Computed values

iron(III) tantalate (P2/c); DFT (PBE); calculated density 6.57 g/cm³; formation energy with respect to competing phases 37 meV per atom; cohesive energy of the solid 6.41 eV atom⁻¹
Na4NpO5 (I4/m); DFT (PBE); enthalpy of formation -2.2 eV atom⁻¹; vs measured: formation enthalpy = -2300 kJ/mol (298.15 K, solution calorimetry)
Ag<sub>7</sub>CuAs<sub>4</sub>O<sub>14</sub>Cl (Cc); DFT (r2SCAN); theoretical smallest direct gap 0.88 eV
Hg<sub>6</sub>I<sub>5</sub>Cl (P3m1); r2SCAN+rVV10; calculated density 7.32 g/cm³; formation energy with respect to competing phases 61 meV per atom; cohesive energy of the solid 1.39 eV atom⁻¹
lithium iron nitride (Cm); DFT (r2SCAN); energy of the lowest non-ferromagnetic order relative to the ferromagnetic state -582 meV per magnetic atom
MnRhP (P-62m); PBEsol+DMFT at 600 K with a fixed double counting, paramagnetic; theoretical paramagnetic-phase band gap from dynamical mean-field theory 0.0 eV; largest equal-time local moment ⟨m_z²⟩^(1/2) from dynamical mean-field theory (DMFT) 3.52 μB; largest long-lived local moment of the paramagnet along a single axis from dynamical mean-field theory 3.3 μB
La<sub>10</sub>Ni<sub>2</sub>Sb<sub>5</sub> (Amm2), spin-unpolarized; DFT (r2SCAN); calculated density 6.47 g/cm³; cohesive energy of the solid 4.52 eV atom⁻¹; Fermi-level density of states 0.886 per eV per atom
TiCoPdAl (F-43m); r2SCAN+rVV10; mean atomic volume 14 A^3/atom